First-principles data

With GGA-PBEsol, we obtain for MgLiVO4 (space group Cmcm) a calculated bandgap energy of 3.41 eV. In experiments on MgLiVO4 (Cmcm), the band gap is 3.43 eV (powder, UV-Vis diffuse reflectance).
With HSE06 hybrid DFT, we obtain for AuCuAl2Se4 (space group I-4) a calculated lowest direct bandgap of 1.773 eV and a mh* (harmonic average over directions) of 0.486 m0.
Calculations on Zr4RuAlC2 (space group P-6m2) with vdW-DF3-opt2 yield a ΔEf of -0.63 eV per atom.
With PBEsol+D3(BJ), we obtain for Li4NI (space group P4/nmm) (remark: without LO-TO splitting) a maximum zone-center phonon frequency (no LO-TO splitting) of 722 cm⁻¹.
Calculations on La4AsPCl4 (space group C2/m) with rVV10 (remark: without LO-TO splitting) yield a maximum zone-center phonon frequency (no LO-TO splitting) of 262 cm⁻¹.
Calculations on CaIrNiSi2 (space group I-4m2) with PET-OMat-S (machine-learned potential) yield a mean atomic volume of 16.1 Å3/atom.
With HSE06 hybrid DFT, we obtain for HfWSi (space group Pnma) an average DOS within approximately ±0.4 eV of the Fermi level of 0.315 states/eV per atom.
Calculations on PdNi2Tl (space group P4/mmm) with rMS-RPBEl yield a ΔEf of 0.10 eV per atom.
With PET-MAD-S 1.6+D3(BJ) (machine-learned potential), we obtain for In2GaAl2Sb5 (space group Imm2) (remark: without LO-TO splitting) a maximum zone-center phonon frequency (no LO-TO splitting) of 324 cm⁻¹.
With rVV10, we obtain for CuC2NH2Br (space group P-1) ((010) plane strained biaxially by +2.4%) a calculated bandgap energy of 0.91 eV.
Calculations on Zr2CuAl2 (space group P4/mbm) with N12 yield a ΔEf of -0.37 eV per atom.
With SCAN0, we obtain for K2S2O5 (space group P21/m) ((001) plane strained biaxially by -0.75%) a calculated lowest direct bandgap of 5.934 eV.
Calculations on BaSrGa2 (space group P4/mmm) with r2SCAN meta-GGA yield a mean atomic volume of 31.6 Å3/atom.
With GGA-PBEsol, we obtain for Ti2ZrVGe2 (space group P-4m2) (-1.5% biaxial strain in (001), no Poisson relaxation) a minimum optical phonon frequency ω_min at the Γ point (imaginary modes negative) of 111.5 cm⁻¹.
Calculations on CaTl2Cl4 (space group C2/m) with SevenNet-l3i5 (machine-learned potential) yield a mean atomic volume of 32.0 Å3/atom.
With GGA-PBEsol, we obtain for TiWNiAl (space group F-43m) (remark: without LO-TO splitting) a maximum zone-center phonon frequency (no LO-TO splitting) of 317 cm⁻¹.
Calculations on In2TeSe (space group Cm) (uniaxial [010] strain of +2%) with rVV10 (remark: doubtful: it relaxed to a cell whose proportions differ from the given one's by over 8%) yield a calculated bandgap energy of 0.22 eV.
With HSE12, we obtain for Mn2FeIn (space group F-43m) (remark: not the ground state) an average DOS within approximately ±0.2 eV of the Fermi level of 0.271 states/eV per atom, a spin polarization near the Fermi level of -34.52 % and a largest on-site spin moment of 4.509 Bohr magnetons.
With MS-PBEl, we obtain for TiRh4Zn2Mg (space group P4/mmm) (with the lattice vectors of TiRh4Zn2Al) an average DOS within approximately ±0.2 eV of the Fermi level of 0.348 states/eV per atom.
Calculations on La2CdCu (space group P4/mmm) with r2SCAN meta-GGA yield an average DOS within approximately ±0.2 eV of the Fermi level of 0.914 states/eV per atom, a mean Fermi speed of 3.634 10⁵ m/s, a direction-averaged Drude plasma frequency of 4.046 eV, a bare in-plane plasma frequency ωp,ab of 4.072 eV, an intraband plasma frequency ωp (E ∥ c) of 3.992 eV and a ρ × λ (directional average) of 14.71 10⁻¹⁶ Ω m².
With r2SCAN meta-GGA, we obtain for Tl4AgBr3I2 (space group C2/m) (on the lattice of Tl4InBr3I2) a mean electronic dielectric constant ε∞ of 4.577 and a n∞ (orientational average) of 2.139.
Calculations on AgCuIn (space group I4mm) (-1.5% biaxial strain in the (100) plane) with GGA-PBEsol yield a minimum optical phonon frequency ω_min at the Γ point (imaginary modes negative) of 111.8 cm⁻¹.
With HSE06 hybrid DFT, we obtain for VAu4 (space group C2/m) a mean atomic volume of 17.2 Å3/atom.
Calculations on Ca2PdZn2 (space group Immm) with PET-OMat-S (machine-learned potential) yield a ΔEf of -0.49 eV per atom.
With DFT-LDA, we obtain for K3Cu3P2 (space group R-3m) a calculated lowest direct bandgap of 1.186 eV.
With r2SCAN meta-GGA, we obtain for WO3 (space group P-421m) ((100) plane strained biaxially by -0.75%) a minimum optical phonon frequency ω_min at the Γ point (imaginary modes negative) of 65.07 cm⁻¹.
With vdW-DF2, we obtain for KLiSO4 (space group F-43m) a minimum optical phonon frequency ω_min at the Γ point (imaginary modes negative) of -129.8 cm⁻¹.
With GGA-PBEsol, we obtain for La2CF2 (space group P-3m1) a calculated bandgap energy of 0.74 eV.
With MACE-MPA-0 (machine-learned potential), we obtain for SnPtO4 (space group Cmmm) an incompressibility of 174 GPa.
Calculations on Ba2GaNbO6 (space group Fm-3m) with GGA-PBEsol (remark: without LO-TO splitting) yield a maximum zone-center phonon frequency (no LO-TO splitting) of 767 cm⁻¹.
Calculations on YAgOS (space group R-3m) with AM05 yield a CBM effective mass of 0.40 m0.
With r2SCAN meta-GGA, we obtain for Cs2PoBrCl5 (space group I4mm) a mean atomic volume of 34.5 Å3/atom.